tetragonal GeSi7 (space group I-42m, No. 121) by LDA -> G_Hill 60.36 GPa, polycrystalline Young's modulus (Hill) 147.9 GPa, C11 150.2 GPa, C12 59.34 GPa, C13 59.41 GPa
Sn5Ge3Pb4 (space group P3m1) by MACE-MPA-0 (machine-learned potential) -> G_Hill 9.36 GPa, polycrystalline Young's modulus (Hill) 25.67 GPa, C11 45.60 GPa, C12 27.31 GPa, C13 26.30 GPa, C33 49.03 GPa
cubic Zr3HfBa4O12 (space group Im-3m, No. 229) by MACE-MPA-0 (machine-learned potential) -> G_Hill 88.19 GPa, polycrystalline Young's modulus (Hill) 221.7 GPa, C11 289.6 GPa, C12 83.12 GPa, C44 79.37 GPa
monoclinic Mo4Se7Te (space group Cm, No. 8) by PET-OMat-S+D3(BJ) (machine-learned potential) -> G_Hill 32.75 GPa, polycrystalline Young's modulus (Hill) 81.85 GPa, Voigt-Reuss-Hill Poisson ratio ν_VRH 0.250
WO3 (space group P4/nmm) by PET-OMAD-S (machine-learned potential) -> G_Hill 94.45 GPa, polycrystalline Young's modulus (Hill) 239.7 GPa, C11 332.8 GPa, C12 194.1 GPa, C13 93.27 GPa, C33 212.1 GPa
trigonal Hg2SSe (space group P3m1, No. 156) by PET-OMAD-S (machine-learned potential) -> G_Hill 13.46 GPa, polycrystalline Young's modulus (Hill) 37.26 GPa, C11 71.41 GPa, C12 47.19 GPa, C13 39.49 GPa, C33 86.04 GPa
orthorhombic Ag4Pt4CoFe3 (space group Pmm2, No. 25) by EAM (force field) -> G_Hill 63.79 GPa, polycrystalline Young's modulus (Hill) 171.9 GPa, Voigt-Reuss-Hill Poisson ratio ν_VRH 0.348, longitudinal wave speed c_L in a polycrystal 4.407 km s⁻¹, v_t (polycrystal) 2.130 km s⁻¹, Debye characteristic temperature from elastic data 294.6 K
orthorhombic AlCuSiSe4 (space group Aem2, No. 39) by PET-OMAD-S (machine-learned potential) -> G_Hill 23.28 GPa, polycrystalline Young's modulus (Hill) 59.20 GPa, Γ-point frequency of the computational cell's topmost phonon branch 421.4 1/cm, ΔE relative to the I-4 configuration 105.0 meV/atom
orthorhombic K2S3 (space group Pnma, No. 62) by PET-OMAD-S (machine-learned potential) -> G_Hill 8.31 GPa, polycrystalline Young's modulus (Hill) 21.56 GPa, Voigt-Reuss-Hill Poisson ratio ν_VRH 0.298, longitudinal wave speed c_L in a polycrystal 3.608 km s⁻¹, v_t (polycrystal) 1.936 km s⁻¹, Debye characteristic temperature from elastic data 216.9 K
trigonal Mo2HfN3 (space group P-3m1, No. 164) by PET-OMat-S (machine-learned potential) -> G_Hill 97.84 GPa, polycrystalline Young's modulus (Hill) 264.0 GPa, C11 411.2 GPa, C12 212.8 GPa, C13 250.2 GPa, C33 373.6 GPa
trigonal Cd2SSe (space group P3m1, No. 156) by LDA -> G_Hill 15.85 GPa, polycrystalline Young's modulus (Hill) 43.91 GPa, C11 87.04 GPa, C12 55.97 GPa, C13 48.20 GPa
trigonal Mg2CaN2 (space group P-3m1, No. 164) by r²SCAN -> G_Hill 83.66 GPa, polycrystalline Young's modulus (Hill) 201.0 GPa, C11 232.1 GPa, C12 64.83 GPa, C13 56.59 GPa
CoZnOTe (space group P3m1) by CHGNet 0.3.0 (machine-learned potential) -> G_Hill 8.29 GPa, polycrystalline Young's modulus (Hill) 23.31 GPa, C11 47.07 GPa, C12 26.69 GPa, C13 41.54 GPa, C33 100.9 GPa
CdZnO2 (space group Pmc21) by WC -> G_Hill 19.71 GPa, polycrystalline Young's modulus (Hill) 56.41 GPa, Voigt-Reuss-Hill Poisson ratio ν_VRH 0.431, longitudinal wave speed c_L in a polycrystal 5.042 km s⁻¹, v_t (polycrystal) 1.759 km s⁻¹, Debye characteristic temperature from elastic data 249.0 K
rhombohedral GaBP2 (space group R3m, No. 160) by SevenNet-0 (machine-learned potential) -> G_Hill 38.17 GPa, polycrystalline Young's modulus (Hill) 101.7 GPa, C11 151.7 GPa, C12 72.87 GPa, C13 68.54 GPa, C33 186.4 GPa
HfC (space group Fm-3m), on the lattice of TaC by PET-OMAD-S (machine-learned potential) -> G_Hill 211.1 GPa, polycrystalline Young's modulus (Hill) 536.5 GPa, C11 845.2 GPa, C12 162.9 GPa, C44 151.5 GPa [lab value: unstrained HfC (B1 NaCl, Fm-3m): shear modulus = 193 GPa, C12 = 114 GPa (298 K), C44 = 180 GPa (298 K); unstrained HfC (Fm-3m): C11 = 500 GPa; unstrained HfC (rocksalt, Fm-3m): Young's modulus = 420 GPa (298 K)]
cubic AlInLi2 (space group Fm-3m, No. 225), lattice parameters set to Li2AgAl values by GGA-PBE -> G_Hill 31.27 GPa, polycrystalline Young's modulus (Hill) 80.39 GPa, C11 75.11 GPa, C12 56.14 GPa, C44 65.44 GPa, Voigt-Reuss-Hill Poisson ratio ν_VRH 0.285
Ga4SbAs3 (space group P-43m) by PBEsol+D3(BJ) -> G_Hill 40.35 GPa, polycrystalline Young's modulus (Hill) 101.6 GPa, C11 108.1 GPa, C12 51.15 GPa, C44 50.97 GPa, Voigt-Reuss-Hill Poisson ratio ν_VRH 0.259
tetragonal LiCu2Ni (space group P4/mmm, No. 123) by PET-OMat-S (machine-learned potential) -> G_Hill 43.40 GPa, polycrystalline Young's modulus (Hill) 115.0 GPa, C11 141.9 GPa, C12 76.56 GPa, C13 104.1 GPa, C33 133.6 GPa
Al3NPAs (space group P3m1) by SevenNet-l3i5 (machine-learned potential) -> G_Hill 27.58 GPa, polycrystalline Young's modulus (Hill) 74.30 GPa, C11 113.3 GPa, C12 67.92 GPa, C13 56.42 GPa, C33 142.1 GPa
cubic MoPbO3 by PET-MAD-S 1.6 (machine-learned potential) -> G_Hill 56.70 GPa, polycrystalline Young's modulus (Hill) 155.3 GPa, C11 294.4 GPa, C12 149.5 GPa, C44 48.08 GPa, Voigt-Reuss-Hill Poisson ratio ν_VRH 0.369
tetragonal LiInO (space group P4/mmm, No. 123) by SevenNet-l3i5 (machine-learned potential) -> G_Hill 51.64 GPa, polycrystalline Young's modulus (Hill) 128.8 GPa, C11 174.4 GPa, C12 20.92 GPa, C13 25.68 GPa, C33 295.3 GPa
hexagonal AlB5As6 (space group P-6m2, No. 187) by PBE+D3(BJ) (remark: doubtful) -> G_Hill 36.09 GPa, polycrystalline Young's modulus (Hill) 89.52 GPa, C11 286.6 GPa, C12 108.1 GPa, C13 -0.93 GPa, C33 28.16 GPa
hexagonal Bi2InAg (space group P-6m2, No. 187) by MACE-MPA-0 (machine-learned potential) -> G_Hill 9.08 GPa, polycrystalline Young's modulus (Hill) 25.48 GPa, C11 48.84 GPa, C12 40.14 GPa, C13 38.45 GPa, C33 67.18 GPa
tetragonal NiIrSi4 (space group P4/mmm, No. 123) by MACE-MPA-0 (machine-learned potential) -> G_Hill 40.20 GPa, polycrystalline Young's modulus (Hill) 111.8 GPa, C11 226.8 GPa, C12 134.2 GPa, C13 148.1 GPa, C33 217.2 GPa
trigonal Mn2ZnTe3 (space group P-3m1, No. 164) by SevenNet-l3i5 (machine-learned potential) (remark: doubtful: it relaxed to a cell whose proportions differ from the given one's by over 8%) -> G_Hill 10.25 GPa, polycrystalline Young's modulus (Hill) 28.54 GPa, C11 70.04 GPa, C12 42.41 GPa, C13 34.43 GPa, C33 48.73 GPa
trigonal Al3SbPAs (space group P3m1, No. 156) by PET-OMAD-S+D3(BJ) (machine-learned potential) -> G_Hill 32.22 GPa, polycrystalline Young's modulus (Hill) 83.68 GPa, C11 114.0 GPa, C12 48.41 GPa, C13 40.49 GPa, C33 136.8 GPa
Ga4Al4N3As5 (space group Pm) by MACE-MPA-0 (machine-learned potential) -> G_Hill 30.62 GPa, polycrystalline Young's modulus (Hill) 80.53 GPa
cubic Ga4N3P (space group P-43m, No. 215), lattice parameters set to Al4N3P values by GGA-PBEsol -> G_Hill 80.52 GPa, polycrystalline Young's modulus (Hill) 211.1 GPa, C11 253.0 GPa, C12 152.6 GPa, C44 110.5 GPa, Voigt-Reuss-Hill Poisson ratio ν_VRH 0.311
Ag3IBr2 (space group P-3m1) by GGA-PBE -> G_Hill 9.00 GPa, polycrystalline Young's modulus (Hill) 24.98 GPa, C11 49.62 GPa, C12 31.56 GPa, C13 31.16 GPa
Ca2SnPCl3 (space group P4/mmm) by PET-MAD-S 1.6 (machine-learned potential) -> G_Hill 20.95 GPa, polycrystalline Young's modulus (Hill) 54.01 GPa, C11 90.20 GPa, C12 15.01 GPa, C13 16.98 GPa, C33 107.6 GPa
cubic HfPbO3 (space group Pm-3m, No. 221) by PBE+U -> G_Hill 84.64 GPa, polycrystalline Young's modulus (Hill) 216.2 GPa, C11 312.1 GPa, C12 86.94 GPa, C44 69.83 GPa